DFT results

## Ti$_{2}$Pd$_{9}$Bi (No. 123)
r²SCAN results
shear modulus: 62 GPa
Young's modulus: 166 GPa

## BaBPO$_{5}$ (No. 154)
an estimate of Ce³⁺'s light (r²SCAN+U ΔSCF and a learned potential's force constants, scaled to measurement) results
estimated energy of Ce³⁺'s 5d-4f emission: 4.03 eV

## (010) RbPdCd$_{3}$ surface (No. 74)
r²SCAN+rVV10 results
surface energy: 0.63 J/m2

## ZnAl2Te4 (I-4)
r²SCAN results
electronic permittivity by r2SCAN: 7.37

## BiZnO$_{3}$ (No. 146)
r²SCAN+rVV10 results
magnetic moment: 0.00 μB/atom

## K$_{2}$Mo$_{3}$O$_{10}$ (No. 15)
HSE results
calculated band gap: 4.85 eV

## ZnGa$_{4}$As$_{4}$S (No. 160)
r²SCAN results
density: 5.05 g/cm³
energy above competing phases: 23 meV/atom
cohesive energy: 3.25 eV/atom

## cubic TbPt4Ag (No. 216)
r²SCAN results
density: 16.33 g/cm³
energy above competing phases: -51 meV/atom
states at Fermi level: 0.78 per eV per atom

## KNi2In9 (P6/mmm)
r²SCAN+rVV10 results
shear modulus: 26 GPa
Young's modulus: 68 GPa

## (331) Nb$_{3}$Al$_{3}$C surface (No. 227)
r²SCAN results
surface energy: 2.25 J/m2

## Ag2HgSiTe4 (I-42m), (102) surface
r²SCAN results
remark: on (102), with the saddle 0.25 eV below the gas
barrier to splitting gaseous H2O in r2SCAN: 0.00 eV

## YIn7Se20 (Cm)
HSE results
calculated band gap: 1.43 eV

## Sr$_{2}$La$_{2}$O$_{5}$ (No. 64)
HSE results
calculated least direct gap: 4.95 eV
calculated band gap with spin-orbit coupling: 4.91 eV

## Ca$_{6}$SnO$_{8}$ (No. 225), pH: 7
a Pourbaix diagram (r²SCAN, with tabulated energies of ions and oxides) results
driving force to decompose in water at pH 7 and 1.23 V: 0.56 eV per atom
share of its atoms other than O and H that dissolve or leave as gas at pH 7 and 1.23 V: 86 %
volume of the solids with oxygen that it turns into at pH 7 and 1.23 V, over its own: 0.2

## CaZr$_{4}$S$_{8}$ (No. 166)
r²SCAN+rVV10 results
volume: 23.1 Å³/atom

## NaBi5Nb4O18 (Cm)
HSE results
calculated least direct gap: 4.08 eV
lab value: Na0.5Bi2.5Nb2O9 (alloy, Aurivillius, Cmc21): optical gap 3.46 eV (ceramic, 298 K, Tauc-Lorentz gap, spectroscopic ellipsometry)

## Ba$_{3}$SeO$_{6}$ (No. 12)
r²SCAN results
magnetic moment: 0.00 μB/atom

## (01-1) CaGd$_{4}$O$_{7}$ surface (No. 2)
r²SCAN results
surface energy: 0.87 J/m2

## Mn$_{4}$Fe$_{2}$Ga$_{3}$ (No. 164)
r²SCAN results
shear modulus: 45 GPa
Young's modulus: 118 GPa

## Hf$_{15}$TcO$_{32}$ (No. 1)
HSE results
calculated band gap: 3.69 eV

## CaNiGe (P4/nmm)
r²SCAN results
formation energy: -0.56 eV/atom

## Sr$_{4}$CoO$_{6}$ (No. 167)
r²SCAN results
volume: 14.1 Å³/atom

## Pr$_{2}$Sn$_{3}$Bi (No. 65)
r²SCAN results
formation energy: -0.72 eV/atom

## (111) Ho$_{2}$Au$_{2}$In surface (No. 127)
r²SCAN results
work function: 3.51 eV

## Al$_{3}$O$_{3}$N (No. 166), interstitial Fe atom
r²SCAN results
volume that one added Fe atom takes up: 15.9 Å³
change of the cell's net moment with one Fe atom added: 2 μB

## KLiMgTe$_{2}$ (No. 156)
r²SCAN results
density: 3.42 g/cm³
energy above competing phases: -17 meV/atom
cohesive energy: 2.95 eV/atom

## HfIrCu (Cmcm), (021) surface
r²SCAN results
surface energy: 2.12 J/m2

## InAsSe (Pnma)
optB86b-vdW results
formation energy: -0.29 eV/atom

## GdAlO$_{3}$ perovskite (No. 62)
r²SCAN (on a learned potential's structures, which DFT didn't relax again where its forces were small, with any size correction from that potential's own relaxations) results
remark: here with no correction for the supercell's size
migration barrier for O by vacancies along the easiest path: 0.59 eV

## Mg8CdZn3Te12 (P1)
r²SCAN+rVV10 results
bulk modulus: 42 GPa

## (100) Mg$_{2}$Pt$_{3}$In surface (No. 65)
r²SCAN results
surface energy: 1.45 J/m2

## Ba$_{3}$TaAs$_{3}$O (No. 62), Ge atom occupying an As lattice site
r²SCAN+rVV10, against HSE06's band edges results
defect's acceptor level, above the valence-band top: 0.78 eV
defect's deepest level, from the nearer band edge: 0.78 eV
peak of the defect's emission: 0.65 eV
defect's classical barrier to capture: 0.50 eV